ordered In0.25Ga0.75N in P6_3mc (shear strain of +2.25% between the [1-100] and [0001] directions) was studied in PBE0@PBE, where its theoretical direct gap E_g,dir equals 2.911 eV. Experimentally, In0.25Ga0.75N (alloy, P63mc) has a band gap of 2.55 eV (film, 105 nm, 295 K, optical transmission).

Hf2GeSiO8 in I-4m2 was studied in PBE, where its effective mass of electrons equals 0.56 m0.

Within PBEsol, GaTlSe2 in R-3m is found to have a crystal density of 7.615 g/cm^3, a mean nearest-neighbour (NN) spacing of 2.764 Å, an a of 3.807 Å, a unit-cell edge length c of 22.51 Å and a ⟨d_NN⟩ (Ga site, 6-fold coordination) of 2.617 Å. As measured, GaTlSe2 (C2/c) has a density of 6.4 g/cm³.

ordered Ga0.5Al0.5As in P3m1 was studied in SevenNet-0 (machine-learned potential), where its atomic volume equals 23.7 Å^3/atom.

Within GFN1-xTB (tight binding), GeSi2N4 in Pm (-1.6% (100) biaxial strain) is found to have an atomic volume of 11.6 Å^3/atom.

Within HSE06, CdCl2 (cadmium(II) chloride) in R-3m is found to have a theoretical E_g of 4.56 eV. As measured, CdCl2 (R-3m) has a band gap of 6.4 eV (single crystal, near-normal-incidence reflectance).

Within LDA, InTe (indium monotelluride) in I4/mcm is found to have a Hill-averaged shear modulus G_H of 17.51 GPa, a VRH-averaged elastic modulus E of 43.96 GPa, an elastic stiffness constant C11 of 45.26 GPa, an elastic stiffness constant C12 of 13.59 GPa, an elastic stiffness constant C13 of 23.74 GPa and an elastic stiffness constant C33 of 68.05 GPa.

intermetallic Co2Pd in Immm (-1.5% (001) biaxial strain) was studied in PBEsol, where its DOS within ~0.2 eV of E_F equals 1.076 states/eV per atom, its average v_F equals 2.899 10⁵ m/s, its spin polarization near the Fermi level equals -75.55 %, its maximum local spin moment equals 1.740 μB and its direction-averaged in-plane stress σ_ip (positive for tension) equals -5.690 GPa.

Within SevenNet-0+D3(BJ) (machine-learned potential), CdSc2O4 (cadmium scandium oxide) in Fd-3m (at the lattice parameters of CdIn2O4) is found to have a longitudinal wave speed c_L in a polycrystal of 6.225 km s⁻¹, a transverse acoustic velocity v_T in polycrystalline form of 3.436 km s⁻¹ and an elastic Debye temperature θ_D of 470.4 K.

Ge3Sb2Se3Te3 in C2/m (+0.8% (001) biaxial strain) was studied in PBEsol, where its longest center-to-vertex distance in the Te coordination polyhedron equals 3.029 Å and its ε_zz (z normal to the (001) plane) equals -0.553 %.

Within PET-OMAD-S (machine-learned potential), ordered W0.25Mo0.75N in C2/m is found to have a formation energy from the elements of -0.57 eV per atom.

BaLaCo2O6 in P4/mmm (spins alternating (001) planes) was studied in r2SCAN, where its theoretical E_g equals 0.00 eV.

Within LDA, ordered MgBr1.5I0.5 in P3m1 (at 3 GPa) is found to have an atomic volume of 24.3 Å^3/atom.

Within PBEsol, matlockite (PbFCl) in P4/nmm is found to have an a of 4.068 Å, a unit-cell edge length c of 7.193 Å, a crystal density of 7.299 g/cm^3, a mean nearest-neighbour (NN) spacing of 2.702 Å, a minimum distance from Cl to its nearest neighbors of 3.061 Å and a longest center-to-vertex distance in the Cl coordination polyhedron of 3.570 Å. Experimentally, it has a = 4.106, c = 7.23 Å (matlockite) and a density of 7.05 g/cm³ (matlockite).

Within PBEsol, ZrMoN2 (zirconium molybdenum nitride) in P-3m1 (ordered P-3m1 structure with 62% unlike-atom pairs) is found to have a formation energy from the elements of -1.05 eV per atom.

Within r2SCAN, Ga3InAlN5 (gallium indium aluminum nitride) in Cm is found to have a ⟨d_NN⟩ (Ga site, 6-fold coordination) of 2.202 Å.

SiP2O7 (silicon pyrophosphate) in P6_3/m (+2% (0001) biaxial strain) was studied in WC, where its theoretical direct gap E_g,dir equals 5.845 eV.

Within LDA, cubic BZO (under uniaxial strain of +1.6% in the [111] direction) is found to have a static relative permittivity of 58.2. In experiments on unstrained BaZrO3 (cubic perovskite, Pm-3m), the static permittivity is 43.

Within PBEsol, ZrW2MoN4 (zirconium tungsten molybdenum nitride) in P2/m (-2% (001) biaxial strain) is found to have an a of 4.880 Å, a b-axis lattice constant of 2.826 Å, a unit-cell edge length c of 5.831 Å, a crystal density of 12.62 g/cm^3, a mean nearest-neighbour (NN) spacing of 2.159 Å and a minimum distance from Zr to its nearest neighbors of 2.222 Å.

Zn3SSeTe in P3m1 (+0.75% (0001) biaxial strain) was studied in GLLB-SC, where its hole effective mass (harmonic mean over directions) equals 0.263 m0.

stannite-type copper zinc tin sulfide (under uniaxial strain of -1% in the [001] direction) was studied in PBE, where its avg. transverse strain ε_T equals 0.379 %.

Within PBE, CaAl2HfO6 (calcium aluminum hafnium oxide) in Imm2 (at 12 GPa) is found to have an atomic volume of 9.6 Å^3/atom.

Within PBE, a sheet of Ge3S5Te (remark: doubtful) is found to have an E_vac − E_F of 5.15 eV.

Within PBEsol, SnCdSSe in R3m (remark: without LO-TO splitting) is found to have a highest phonon wavenumber at q = 0 (without LO–TO splitting) of 193 1/cm.